Simulation summary

## Sn$_3$GeO$_4$ (space group P2$_1$)
HSE06@PBE results
calculated smallest direct gap: 2.222 eV

## SiO2 (space group C2)
PBEsol results
calculated smallest direct gap: 5.740 eV
observed: SiO2 (P42/mnm): optical gap 8.75 eV (single crystal, 290 K, optical absorption threshold)

## InSc$_2$N$_3$ (space group Immm), at 2 GPa
HSEsol results
calculated smallest direct gap: 2.810 eV

## AlInAsSb (space group R3m), on the lattice of GaAlAsSb
r2SCAN results
calculated smallest direct gap: 0.219 eV

## wurtzite aluminum antimonide (space group P6$_3$mc), -4.5% biaxial strain in the (0001) plane
LDA results
calculated smallest direct gap: 1.353 eV
observed: unstrained AlSb (F-43m): smallest direct gap 2.22 eV (300 K, optical)

## rock-salt sodium bromide (space group Fm$\bar{3}$m), -3.6% biaxial strain in the (001) plane, other dimensions held
PBEsol results
calculated smallest direct gap: 4.258 eV
observed: unstrained NaBr (NaCl structure, Fm-3m): band gap 7.5 eV (approximate value)

## Ge$_4$N$_4$OS (space group Cm)
HSE06@PBE results
calculated smallest direct gap: 4.235 eV

## zinc silicon nitride (space group R3m), on the lattice of ZnGeN2
PBE results
remark: doubtful: the gap is so narrow that the bands may be crossed or inverted
calculated smallest direct gap: 0.137 eV

## orthorhombic germanium monosulfide (space group Pnma), -1.2% biaxial strain in the (100) plane
revPBE results
calculated smallest direct gap: 0.981 eV
observed: unstrained GeS (Pnma): smallest direct gap 1.6 eV (single crystal, room-temperature absorption)

## Hf2SSe3 (space group P3m1), -1.5% biaxial strain in the (0001) plane, other dimensions held
optB88-vdW results
calculated smallest direct gap: 1.258 eV
observed: unstrained Hf2SSe3 (alloy, P-3m1): band gap 1.35 eV (300 K, optical absorption edge)

## zinc-blende aluminum nitride
HSE06 results
calculated smallest direct gap: 5.343 eV
observed: AlN (F-43m): smallest direct gap 5.93 eV (film, spectroscopic ellipsometry)

## Y2InGaO6 (space group R3), at 12 GPa
PBE0@PBE results
calculated smallest direct gap: 5.631 eV

## Ga$_2$In$_2$SSe$_3$ (space group P3m1)
PBE+D4 results
calculated smallest direct gap: 0.565 eV

## AlIn$_5$N$_6$ (space group Cm)
PBEsol results
calculated smallest direct gap: 0.150 eV

## beta-silicon nitride, +1.6% biaxial strain in the (0001) plane
HSE06 results
calculated smallest direct gap: 6.115 eV
observed: unstrained Si3N4 (c (cubic), Fd-3m): band gap 4.8 eV

## BiSb$_5$Te$_9$, nanosheet
LAK results
calculated smallest direct gap: 0.970 eV